First-principles data

With PBE+D3(BJ), we obtain for ScSbSe2Te (space group P2/m) a density of 5.630 g cm⁻³, a ⟨dNN⟩ of 2.743 Å, an a of 7.003 Å, a lattice parameter b of 3.985 Å, a c-axis length of 9.864 Å and an angle between the a and c axes of the conventional cell of 104.3 °.
Calculations on trigonal NbTaMoC3 (space group P3m1) with r2SCAN meta-GGA yield a density of 10.28 g cm⁻³, a ⟨dNN⟩ of 2.212 Å, an a of 3.139 Å, a c-axis length of 7.684 Å and a mean bond length between the Mo site and its 6 nearest neighbours of 2.205 Å.
With r2SCAN meta-GGA, we obtain for monoclinic AlScO3 (space group C2/c) a density of 4.229 g cm⁻³, a ⟨dNN⟩ of 1.908 Å, an a of 8.802 Å, a lattice parameter b of 5.143 Å, a c-axis length of 5.093 Å and an angle between the a and c axes of the conventional cell of 125.2 °. Measurements on AlScO3 (perovskite, Pnma) find a density of 4.28 g/cm³.
With DFT (PBE), we obtain for TaMoC2 (space group P4/mmm) a density of 11.54 g cm⁻³, a ⟨dNN⟩ of 2.212 Å, an a of 3.128 Å, a c-axis length of 4.428 Å and a mean bond length between the Mo site and its 6 nearest neighbours of 2.212 Å.
Calculations on orthorhombic TiNbGe2 (space group Pmmm) with DFT (PBEsol) yield a density of 7.426 g cm⁻³, a ⟨dNN⟩ of 2.621 Å, an a of 3.616 Å, a lattice parameter b of 3.795 Å, a c-axis length of 4.660 Å and a mean bond length between the Nb site and its 12 nearest neighbours of 2.859 Å.
Calculations on CuBeAs (space group P63/mmc) with DFT (PBE) yield a density of 5.689 g cm⁻³, a ⟨dNN⟩ of 2.380 Å, an a of 3.766 Å, a c-axis length of 7.010 Å and a mean bond length between the Cu site and its 12 nearest neighbours of 2.793 Å.
With DFT (PBEsol), we obtain for zincblende ZnS (space group F-43m) ((001) in-plane biaxial strain of -2.4%) a density of 4.292 g cm⁻³, a ⟨dNN⟩ of 2.306 Å, a min. Zn–1NN distance of 2.306 Å, a longest Zn bond length in the first coordination shell of 2.306 Å and a relative change in the (001) interplanar spacing of 2.869 %. Measurements on unstrained ZnS (sphalerite, F-43m) find a density of 4 g/cm³ (specific gravity).
With DFT (PBEsol), we obtain for ScAlN2 (space group C2/m) a density of 4.199 g cm⁻³, a ⟨dNN⟩ of 2.105 Å, an a of 15.72 Å, a lattice parameter b of 3.027 Å, a c-axis length of 5.271 Å and an angle between the a and c axes of the conventional cell of 109.1 °.
Calculations on monoclinic CuLi2TeS3I (space group Cm) with DFT (PBE) yield a density of 3.661 g cm⁻³, a ⟨dNN⟩ of 2.420 Å, an a of 8.778 Å, a lattice parameter b of 7.605 Å, a c-axis length of 5.831 Å and an angle between the a and c axes of the conventional cell of 93.97 °.
With DFT (PBEsol), we obtain for cubic CoTi (space group Pm-3m) (remark: not the ground state) a density of 7.001 g cm⁻³, a ⟨dNN⟩ of 2.543 Å, an a of 2.937 Å and a minimum nearest-neighbour distance for Co of 2.543 Å. When CoTi (Pm-3m) is measured, a = 2.986 Å (powder, X-ray diffraction).
Calculations on CuPt-ordered Ga2PAs (space group R3m) with DFT (PBE) yield a density of 4.577 g cm⁻³, a ⟨dNN⟩ of 2.411 Å, an a of 3.977 Å, a c-axis length of 19.49 Å and a mean bond length between the Ga site and its 4 nearest neighbours of 2.436 Å.
Calculations on orthorhombic Zr2PbSrO6 (space group Pmm2) with DFT (PBE) yield a density of 6.420 g cm⁻³, a ⟨dNN⟩ of 2.162 Å, an a of 4.158 Å, a lattice parameter b of 8.349 Å, a c-axis length of 4.272 Å and a mean bond length between the Sr site and its 4 nearest neighbours of 2.721 Å.
Calculations on hexagonal SrGe2 (space group P6/mmm) with DFT-LDA yield a density of 5.371 g cm⁻³, a ⟨dNN⟩ of 2.794 Å, an a of 4.375 Å, a c-axis length of 4.344 Å and a mean bond length between the Sr site and its 12 nearest neighbours of 3.331 Å.
With DFT (PBE), we obtain for rhombohedral AlTa (space group R-3m) a density of 9.956 g cm⁻³, a ⟨dNN⟩ of 2.889 Å, an a of 2.922 Å, a c-axis length of 14.07 Å and a mean bond length between the Ta site and its 12 nearest neighbours of 2.905 Å.
With DFT-LDA, we obtain for MnNi2Cu (space group Cmmm) (remark: not the ground state) a density of 9.362 g cm⁻³, a ⟨dNN⟩ of 2.447 Å, an a of 4.987 Å, a lattice parameter b of 6.846 Å, a c-axis length of 2.451 Å and a mean bond length between the Mn site and its 12 nearest neighbours of 2.455 Å.
Calculations on monoclinic Sn2SSeTe2 (space group Cm) with rVV10 yield a density of 5.322 g cm⁻³, a ⟨dNN⟩ of 2.698 Å, an a of 25.61 Å, a lattice parameter b of 4.408 Å, a c-axis length of 6.910 Å and an angle between the a and c axes of the conventional cell of 105.1 °.
With PBE+D3(BJ), we obtain for hexagonal Bi2In2LuAs (space group P-6m2) a density of 6.886 g cm⁻³, a ⟨dNN⟩ of 2.776 Å, an a of 4.750 Å, a c-axis length of 11.08 Å and a mean bond length between the Lu site and its 3 nearest neighbours of 2.742 Å.
With DFT (PBEsol), we obtain for Li2BiVS6 (space group R-3) a density of 4.034 g cm⁻³, a ⟨dNN⟩ of 2.361 Å, an a of 6.271 Å, a c-axis length of 16.90 Å and a mean bond length between the V site and its 6 nearest neighbours of 2.308 Å.
Calculations on trigonal Al2AsSb (space group P3m1) with DFT (PBE) yield a density of 3.893 g cm⁻³, a ⟨dNN⟩ of 2.544 Å, an a of 4.215 Å, a c-axis length of 6.949 Å and a mean bond length between the Al site and its 4 nearest neighbours of 2.591 Å.
Calculations on tetragonal Zn2Na2CS (space group P4mm) with DFT (PBEsol) yield a density of 3.724 g cm⁻³, a ⟨dNN⟩ of 2.395 Å, an a of 3.791 Å, a c-axis length of 6.850 Å and a mean bond length between the Zn site and its 2 nearest neighbours of 2.059 Å.
With DFT (PBEsol), we obtain for rock-salt TiN (space group Fm-3m) a density of 5.530 g cm⁻³, a ⟨dNN⟩ of 2.102 Å, an a of 4.204 Å and a mean bond length between the Ti site and its 6 nearest neighbours of 2.102 Å. In the lab, it shows a density of 5.44 g/cm³ (cubic, theoretical (X-ray) density) and a = 4.23 Å.
With r2SCAN meta-GGA, we obtain for rhombohedral Al3In2N2As3 (space group R3m) a density of 4.787 g cm⁻³, a ⟨dNN⟩ of 2.242 Å, an a of 3.784 Å, a c-axis length of 47.29 Å and a mean bond length between the N site and its 4 nearest neighbours of 2.196 Å.
With DFT (PBE), we obtain for Nb3WSi2 (space group C2) a density of 9.011 g cm⁻³, a ⟨dNN⟩ of 2.586 Å, an a of 7.975 Å, a lattice parameter b of 6.121 Å, a c-axis length of 7.963 Å and an angle between the a and c axes of the conventional cell of 100.4 °.
Calculations on orthorhombic In2B2N3Sb (space group Amm2) with DFT (PBE) (remark: doubtful) yield a density of 3.877 g cm⁻³, a lattice parameter b of 10.25 Å and a c-axis length of 12.03 Å.